Simulation summary

| formula | space group | case | method | remark | highest Γ-point phonon frequency [cm-1] | measured |
|---|---|---|---|---|---|---|
| Ba2In2O5 | P21/c | on the lattice of Ba2Bi2O5 | MACE-MPA-0+D3(BJ) (machine-learned potential) | without LO-TO splitting | 587 | - |
| Sr2CuO4 | I4/mmm, tetragonal | - | DFT-HSE06 | without LO-TO splitting | 533 | - |
| NiAs-type ScTe | - | -1.5% [11-20] uniaxial strain | DFT-PBEsol | without LO-TO splitting | 231 | - |
| LaAgZnGa2 | I-4m2, tetragonal | - | DFT-PBEsol | without LO-TO splitting | 224 | - |
| Be2ZnSe3 | Cc, monoclinic | (001) in-plane biaxial strain of +1.2% | DFT-r2SCAN | without LO-TO splitting | 517 | - |
| tetradymite-type Sb2SeTe2 | R-3m | - | rVV10 | without LO-TO splitting | 168 | highest zone-centre phonon = 168 cm⁻¹ (rhombohedral tetradymite-type, 300 K, polarised micro-Raman) |
| L11 PtCu | R-3m | - | MACE-MPA-0 (machine-learned potential) | without LO-TO splitting | 220 | - |
| Li2HgSiS3Te | Cm, monoclinic | - | DFT-PBEsol | without LO-TO splitting | 514 | - |
| MnCu8 | I4/mmm, tetragonal | - | DFT-r2SCAN | not the ground state; without LO-TO splitting | 243 | - |
| MoPtAl2 | P4/mmm, tetragonal | - | DFT (LDA) | doubtful: differences from other cells or methods may come from unequal k-meshes, smearings or other settings; without LO-TO splitting | 368 | - |
| Rb2LiIrI6 | P-3m1, trigonal | at a pressure of 2 GPa | DFT-HSE06 | doubtful: two programs disagree under PBEsol; without LO-TO splitting | 274 | - |
| Rh2PtIn | I4/mmm | - | PET-MAD-S 1.6 (machine-learned potential) | without LO-TO splitting | 220 | - |
| stannite Cu2ZnSiTe4 | I-42m | at 3 GPa | PET-OMat-S (machine-learned potential) | without LO-TO splitting | 361 | - |
| Zr2VFe3 | R-3m, rhombohedral | - | MACE-MPA-0 (machine-learned potential) | without LO-TO splitting | 289 | - |
| Ba3MoO6 | C2/m, monoclinic | - | r²SCAN+D3(BJ) | without LO-TO splitting | 766 | - |
| Sc3Au2Zn | P4/mmm, tetragonal | - | DFT-r2SCAN | without LO-TO splitting | 234 | - |